wurtzite aluminum antimonide by GGA-PBEsol (remark: without LO-TO splitting) => highest optical phonon frequency at Γ 319 cm^-1; vs experimental value: AlSb (F-43m): highest zone-centre phonon = 319 cm⁻¹ (infrared reststrahlen reflectivity)
fluorite-type cobalt disilicide in #225, at 15 gigapascals by r²SCAN (remark: without LO-TO splitting) => highest optical phonon frequency at Γ 396 cm^-1
TiWO2 in #174 by PET-OMat-S (machine-learned potential) (remark: without LO-TO splitting) => highest optical phonon frequency at Γ 549 cm^-1
Pt2SSe in P-6m2, on the lattice of Ni2SSe by MACE-MPA-0 (machine-learned potential) (remark: without LO-TO splitting) => highest optical phonon frequency at Γ 274 cm^-1
IrO2 (iridium oxide) in #136, -1% uniaxial deformation along [110] by PET-OMat-S (machine-learned potential) (remark: without LO-TO splitting) => highest optical phonon frequency at Γ 738 cm^-1; vs experimental value: unstrained IrO2 (rutile, P42/mnm): highest zone-centre phonon = 752 cm⁻¹ (A1g, highest of Raman-active modes only, Raman scattering)
smithsonite (ZnCO3) in R-3c, at 5 GPa by MACE-MPA-0 (machine-learned potential) (remark: without LO-TO splitting) => highest optical phonon frequency at Γ 1394 cm^-1; vs experimental value: ZnCO3 (R-3c) at ambient pressure: highest zone-centre phonon = 1408 cm⁻¹ (powder, Raman)
Na2NiO6 in R-3 by PET-OMat-S (machine-learned potential) (remark: doubtful: it relaxed to a cell whose proportions differ from the given one's by over 8%; without LO-TO splitting) => highest optical phonon frequency at Γ 971 cm^-1
wurtzite ZnS in P63mc, +2.4% shear strain between [11-20] and [1-100] by PET-OMat-S (machine-learned potential) (remark: without LO-TO splitting) => highest optical phonon frequency at Γ 322 cm^-1; vs experimental value: unstrained ZnS (F-43m): highest zone-centre phonon = 277.5 cm⁻¹ (16 K, Raman scattering)
ZrNb3O8 in #8 by SevenNet-l3i5 (machine-learned potential) (remark: without LO-TO splitting) => highest optical phonon frequency at Γ 779 cm^-1
WC-type NbN in P-6m2, +3% uniaxial strain along [1-100] by GGA-PBE (remark: without LO-TO splitting) => highest optical phonon frequency at Γ 504 cm^-1
Ba2ZrTiO6 in #123 by rigid-ion Morse (force field) (remark: without LO-TO splitting) => highest optical phonon frequency at Γ 877 cm^-1
H2CdO2, two-dimensional crystal by r²SCAN (remark: without LO-TO splitting) => highest optical phonon frequency at Γ 3859 cm^-1